When AlCdAgSc [F-43m] is calculated with DFT-PBEsol, the volume is 18 Å³ per atom.
We ran DFT-PBEsol on SrZnOTe [Cmcm] (on the lattice of SrNiOTe) and found that its mean distance to the nearest neighbour is 2.312 Å and its mean distance from the Zn site to its 3 nearest neighbours is 1.957 Å.
When a freestanding sheet of GeSb2Se4 is calculated with DFT (r2SCAN), the calculated band gap is 0.3 eV.
When ordered PbS0.5Se0.5 [P4/nmm] is calculated with DFT-PBE, the calculated smallest direct gap is 0.458 eV. Measurements on PbS0.5Se0.5 (alloy, Fm-3m) find a band gap of 0.33 eV (300 K).
We ran DFT-PBE on ordered Sn0.2Si0.8C [P3m1] and found that its formation energy is 0.1 eV per atom.
When Sn8HgAu [C222] is calculated with DFT-PBE, the formation energy is 0.0 eV per atom.
When AlB2N3 [P3m1] is calculated with PET-OMAD-S (machine-learned potential) (remark: doubtful: it includes the strain energy of another functional's geometry), the formation energy is -0.7 eV per atom.
When HfNb3S8 [C2/m] is calculated with DFT-PBE (remark: doubtful: it includes the strain energy of another functional's geometry), the energy relative to the P-3m1 order is 0.184 meV/atom.
We ran DFT (LDA) on Ag3Sb [Pmm2] (-2% uniaxial strain along [001]) and found that its density of states within about 0.2 eV of the Fermi level is 0.297 states/eV per atom and its mean Fermi velocity is 9.186 10⁵ m/s.
When BiSrSbO6 [P312] is calculated with DFT-PBE, the electron effective mass is 0.44 electron masses.
When PbSrO3 [Pm-3m] is calculated with RPBE+D3 (remark: doubtful: it includes the strain energy of another functional's geometry), the energy relative to the Cmcm structure is 114.2 meV/atom.
We ran DFT (r2SCAN) on VAu4O4 [I-42m] (remark: doubtful: it includes the strain energy of another functional's geometry) and found that its formation energy is -0.8 eV per atom.